DFT results

With SCAN, we obtain for trigonal MoO9Re2 (space group P-3m1, No. 164) (remark: doubtful: it includes the strain energy of another functional's geometry) a heat of formation of -1.8 eV per atom.

Calculations on CuSbS2 (space group R-3m) with SevenNet-0 (machine-learned potential) yield a heat of formation of -0.1 eV per atom. In the lab, CuSbS2 (Pnma) shows a formation enthalpy of -126.9 kJ/mol (powder, 298 K, EMF with a Cu+ solid electrolyte).